Calculated properties

Task: estimate the PBEsol result for the ZrCs2I6 (111) surface (Fm-3m, No. 225) (6.7 Å film).
Answer: computed minimum direct energy gap 1.976 eV

Q: What does HSE06@PBE give for the (101) surface of Bi2O2Se (I4/mmm) (7.5 Å film)?
A: The computed minimum direct energy gap is 2.619 eV.

In experiments on AlN (F-43m), the smallest direct gap is 5.93 eV (film, spectroscopic ellipsometry).
Q: What does HSE06@PBE give for the (10-10) surface of layered hexagonal AlN (P63/mmc) (8.6 Å film)?
A: The computed minimum direct energy gap is 2.858 eV.

Q: What does GLLB-SC give for an atomically thin sheet of 2H-WTe2 (1 layer)?
A: The computed minimum direct energy gap is 1.556 eV.

In experiments on SnSe2 (phase not stated), the smallest direct gap is 1.97 eV (single crystal, 77 K, allowed direct transitions, n-type, optical absorption).
Task: estimate the LDA result for an atomically thin sheet of 4H-SnSe2 (1 layer).
Answer: computed minimum direct energy gap 1.037 eV

In the lab, BN (hexagonal (h-BN), P63/mmc) shows a smallest direct gap of 6.45 eV (film, doped, 300 K, photocurrent excitation spectroscopy).
Q: What does non-SCC DFTB+LJ (tight binding) give for the (11-20) surface of w-BN (P63mc) (11.5 Å film)?
A: The computed minimum direct energy gap is 4.637 eV.

Task: estimate the HSE06@PBE result for the RbO (100) surface (Immm, No. 71) (10.4 Å film).
Answer: computed minimum direct energy gap 2.442 eV

Q: What does rSCAN give for MoSeS (P-3m1, No. 164)?
A: The computed minimum direct energy gap is 1.660 eV.

Experiment gives CdTe (P63mc) a band gap of 1.47 eV (film, UV-Vis absorption).
Q: What does LDA give for the (10-10) surface of wurtzite CdTe (P63mc) (16.2 Å film)?
A: The computed minimum direct energy gap is 0.881 eV.

Task: estimate the PBEsol+D3(BJ) result for a sheet of CaHBr (P4/nmm) (3 layers).
Answer: computed minimum direct energy gap 3.954 eV

Q: What does HSEsol give for a (0001) film of MgSnO3 (about 10 Å thick, with Ca for the outermost Mg)?
A: The computed minimum direct energy gap is 3.934 eV.

Task: estimate the HSE06 result for the LiSbTe2 (11-20) surface (R-3m, No. 166) (8.5 Å film).
Answer: computed minimum direct energy gap 1.418 eV

Q: What does HSEsol give for the YCuOS (11-20) surface (R3m, No. 160) (11.4 Å film)?
A: The computed minimum direct energy gap is 2.591 eV.

Q: What does PBE give for the HfSiO4 (110) surface (F-43m, No. 216) (8.7 Å film)?
A: The computed minimum direct energy gap is 0.713 eV.

Task: estimate the HSE06 result for Sc3AlN4 (R-3m).
Answer: computed minimum direct energy gap 2.663 eV

Q: What does PBE0@PBE give for an atomically thin sheet of SnHf2S3Se3 (Cm, No. 8) (1 layer)?
A: The computed minimum direct energy gap is 2.387 eV.